DFT results

At the N12 level, the (1 0 0) surface plane of LaAuInGa2 (Imm2, no. 44) (thickness t = 8.7 Å) shows a density of states N(E) averaged over approximately E_F ± 0.2 eV of 0.645 states/eV per atom.

At the HSE12 level, the (1 0 0) surface plane of Sc2InN3 (Pmmn, no. 59) (thickness t = 9.6 Å) (remark: doubtful: it includes the strain energy of another functional's geometry) shows a surface energy σ of 2.56 J m-2.

According to DFT-r2SCAN, the (1 0 1) surface plane of Mg5Pt3 (I4/mcm, no. 140) (thickness t = 4.7 Å) (remark: doubtful) has a density of states N(E) averaged over approximately E_F ± 0.2 eV of 0.370 states/eV per atom.

At the DFT-PBEsol level, the (1 1 0) surface plane of Zr2Ag3 (I4/mmm, no. 139) (thickness t = 4.7 Å) shows a work function of 4.07 eV.

According to DFT-r2SCAN, Hg at the Cu position in Sr2CuZn2Sb3 (P6_3/mmc, no. 194) (substituted fraction x = 1/6) has a substitution energy of 0.68 eV.

At the DFT-r2SCAN level, Zn at the In position in ordered PdIn0.75Al0.25 (R3, no. 146) (substituted fraction x = 1/12) shows an a-axis lattice constant of 7.324 angstrom, a lattice constant c of 8.687 angstrom, an average distance from the impurity site to the 13 nearest atoms of 2.902 angstrom and a relative change in volume per atom of -1.260 %.

At the DFT-r2SCAN level, Al4InGaN2As4 (Cm, no. 8) shows a theoretical E_g of 0.00 eV.

At the HSE12 level, vanadium at the Ti position (6-fold site) in Ti2Ni (Fd-3m, no. 227) (substituted fraction x = 1/16) shows a density of states N(E) averaged over approximately E_F ± 0.4 eV of 0.371 states/eV per atom.

At the r²SCAN+rVV10 level, a two-dimensional (2D) nanosheet of Sn3Se4 (R-3m, no. 166) (2-layer slab) shows a cleavage energy E_cl of 0.35 J m-2.

At the DFT (LDA) level, MnPtSe3S (Pm, no. 6) (remark: doubtful: it includes the strain energy of another functional's geometry) shows a ΔE_mix vs. P2/m MnPtSe4 and P2/m MnPtS4 of 4.591 meV/atom.

At the SOGGA level, Pd2Co2Ni2Ge3 (Amm2, no. 38) shows a theoretical E_g of 0.00 eV.

According to DFT-HSE06, Ca6Mg5Al (C2/m, no. 12) has a density of states N(E) averaged over approximately E_F ± 0.4 eV of 0.575 states/eV per atom.

According to DFT-r2SCAN, the (1 0 0) surface plane of Cu2NiO3 (Pmmn, no. 59) (thickness t = 5.9 Å) (remark: not the ground state) has a density of states N(E) averaged over approximately E_F ± 0.2 eV of 0.415 states/eV per atom, a spin polarisation in the vicinity of the Fermi level of 51.55 % and a maximum local spin moment of 1.614 Bohr magnetons.

According to HSE03, VCu8 (I4/mmm, no. 139) (remark: not the ground state) has a theoretical E_g of 0.00 eV.

At the HSE12 level, the (0 1 0) surface plane of CsK2Cl3 (Immm, no. 71) (thickness t = 13.1 Å) shows a theoretical smallest valence-to-conduction band gap at the same k-point of 6.367 eV.

At the DFT-PBEsol level, the (11-20) surface plane of AgInSeTe (R3m, no. 160) (thickness t = 4.4 Å) shows an ionisation energy of 5.64 eV.

At the MACE-MPA-0 (machine-learned potential) level, WIr3 (Pm-3m) shows an average volume per atom of 14.7 Å^3/atom. Experiment gives WIr3 (P63/mmc) a volume of 14.35 Å³/atom (diffraction).

According to DFT-r2SCAN, the (1 0 0) surface plane of BaZnO2 (barium zincate) (Pna2_1, no. 33) (thickness t = 12.6 Å) has an average nearest-neighbor distance ⟨d_NN⟩ of 2.061 angstrom, a distance between the top and bottom atomic planes of the slab of 12.14 angstrom and a minimum atomic pair distance r_min of 1.866 angstrom.

According to DFT-HSE06, alpha-SnSe (Pnma) has a theoretical E_g of 0.95 eV. As measured, it has a band gap of 0.9 eV (approximate).

At the HISS level, Mg8Au2Cu4AlGa (P2/m, no. 10) (remark: doubtful: the cell and its end members may not have kept one structure) shows a ΔE_mix vs. R-3m Mg4AuCu2Ga and R-3m Mg4AuCu2Al of -0.527 meV/atom.

At the HSE12s level, a (110) surface slab of CaMgAuIn (ca. 12 Å thick, in the ordered crystal's own setting, outermost In sites occupied by Al) shows a work function of 3.84 eV.

At the DFT-r2SCAN level, the (1 0 1) surface plane of ReCr2O6 (P4_2/mnm, no. 136) (thickness t = 8.0 Å) shows a surface energy σ of 1.64 J m-2.

At the DFT-HSE06 level, ZrO2 (zirconia) (C2/m, no. 12) shows a ΔH_f of -3.59 eV/atom. Experimentally, ZrO2 (baddeleyite, P21/c) has a formation enthalpy of -258.2 kcal/mol.

At the DFT (LDA) level, CdZn3S3Se (P3m1, no. 156) shows a theoretical max. energy gap near E_F of 0.610 eV and a theoretical energy gap between occupied and unoccupied states of 0.610 eV.